Calculated properties

## Cs2HF (No. 166), (11-20) face, thickness t = 8.8 Å
DFT-PBE results
geometric slab thickness excluding atomic radii: 6.601 Å
shortest interatomic distance d_min: 2.830 Å

## TaGe2 (P6222)
PET-OMat-S (machine-learned potential) results
atomic volume: 16.5 Å³ per atom
experimental value: volume = 15.79 Å³/atom (diffraction)

## YbSi (Cmcm), (001) surface, 11.5 Å film
DFT-PBEsol results
density of states within about 0.2 eV of the Fermi energy: 0.250 states/eV per atom

## TlInPb2I6 (No. 38)
DFT-HSE06 results
computed energy band gap: 2.62 eV

## Si7Ge (P-43m), neutral Si vacancy (next to 4 Si), 32-atom cell, Ge-rich
rSCAN results
remark: doubtful: it includes the strain energy of another functional's geometry
E_form: 4.01 eV

## GaAl2AsSb2 (No. 156), (11-20) face, thickness t = 6.4 Å
LAK results
computed Eg (direct): 0.573 eV

## TiMoN2 (No. 187), C_N, doped with 12.5% carbon and biaxially strained by +0.8% in the (0001) plane
DFT (LDA) results
density of states within about 0.4 eV of the Fermi energy: 0.388 states/eV per atom

## ordered Hf0.5Ti0.5TaO4 (No. 139)
DFT-PBEsol results
remark: doubtful
density of states within about 0.4 eV of the Fermi energy: 0.581 states/eV per atom
spin polarization near the Fermi level: 24.39 %